Crystal & Space group & Case & Method & Remark & Result & expt. \\
\hline
BeLi2SiTe4 & I-4 & - & DFT (r2SCAN) & without LO-TO splitting & highest phonon wavenumber at q = 0 (without LO–TO splitting) 435 cm-1 & - \\
rock salt SnTe & Fm-3m & -2.25% uniaxial deformation along [001] & AM05 & - & energy relative to the unstrained structure 7.310 meV per atom; uniaxial stress (tension positive) -3.439 GPa & - \\
hexagonal AlS & P6_3/mmc & 3 GPa & rVV10 & - & V/N 20.7 Å^3/atom & - \\
monoclinic Li2BaCaSbAs & C2/m & - & DFT (PBEsol) & doubtful: it relaxed to a cell whose proportions differ from the given one's by over 8% & harmonic mean of the directional hole effective masses 0.170 m_0; G_Hill 30.47 GPa; VRH Young's modulus 72.59 GPa; maximum phonon frequency at Γ (simulation cell) 402.4 cm-1; enthalpy of mixing ΔH_mix from the P-3m1 end members Li2BaCaAs2 and Li2BaCaSb2 13.17 meV per atom; ν_VRH 0.191 & - \\
orthorhombic HfSi2C3 & Imm2 & - & hybrid DFT (HSE06) & - & theoretical E_gap 1.22 eV & - \\
trigonal La2AgIn3 & P3m1 & - & DFT (r2SCAN) & - & density of electronic states g(E) within roughly 0.2 eV on either side of the Fermi level 0.165 states/eV per atom & - \\
monoclinic AlPO4 & P2_1 & (001) in-plane biaxial strain of -2.4% & HISS & - & V/N 15.4 Å^3/atom & unstrained AlPO4 (P3121): volume 12.86 Å³/atom (diffraction) \\
cubic K3SeO4H & P-43m & - & DFT (LDA) & without LO-TO splitting & highest phonon wavenumber at q = 0 (without LO–TO splitting) 835 cm-1 & - \\